First-principles data

According to PBEsol, monoclinic YInN2 (P2_1/m, #11) (biaxial ε_∥ = +1.5%, (010) plane) has a volume of 13.8 A^3/atom. At the PET-OMat-S+D3(BJ) (machine-learned potential) level, monoclinic Hf3ZrS7Se (Cm, #8) shows a volume of 22.0 A^3/atom. According to PBE, MgCdSSe (P3m1) (+1.2% biaxial strain in the (10-10) plane) has a volume of 26.7 A^3/atom. At the Stillinger-Weber (force field) level, rhombohedral ordered Cd0.5Hg0.5S (R3m, #160) shows a volume of 25.0 A^3/atom. According to rev-vdW-DF2, trigonal NbMoSSe3 (P3m1, #156) (biaxial ε_∥ = +1%, (0001) plane) has a volume of 20.8 A^3/atom. At the PBEsol level, orthorhombic Sc5InN6 (Cmmm, #65) (biaxial ε_∥ = -3%, (001) plane) shows a volume of 10.9 A^3/atom. According to PBEsol, cubic Na3InF6 (Fm-3m, #225) (external pressure of 20 GPa) has a volume of 11.9 A^3/atom. At the PBEsol level, monoclinic HfTaNb2N4 (P2/m, #10) shows a volume of 10.7 A^3/atom. According to PBE+D3(BJ), trigonal WMo2ReS8 (P3m1, #156) has a volume of 17.2 A^3/atom. At the revPBE level, trigonal InGaAl2N4 (P3m1, #156) shows a volume of 12.5 A^3/atom. According to r2SCAN, monoclinic ordered Ge0.75Si0.25O2 (P2/m, #10) (biaxial ε_∥ = +2%, (100) plane) has a volume of 9.1 A^3/atom. At the rev-vdW-DF2 level, orthorhombic AlB2As3 (Fmm2, #42) shows a volume of 21.5 A^3/atom. According to PBE+D3(BJ), trigonal HfSeS (P3m1, #156) has a volume of 23.2 A^3/atom. According to PBE+D3(BJ), tetragonal BiOCl has a volume of 18.6 A^3/atom. Measurements on it find a volume of 18.52 Å³/atom (diffraction). At the CHGNet 0.3.0 (machine-learned potential) level, tetragonal La2MnAlO6 (P4/mmm, #123) (external pressure of 4 GPa) shows a volume of 11.4 A^3/atom. According to PBE+D3(BJ), orthorhombic PAsO4 (Pnma, #62) has a volume of 12.9 A^3/atom. Experiment gives it a volume of 12.71 Å³/atom (diffraction).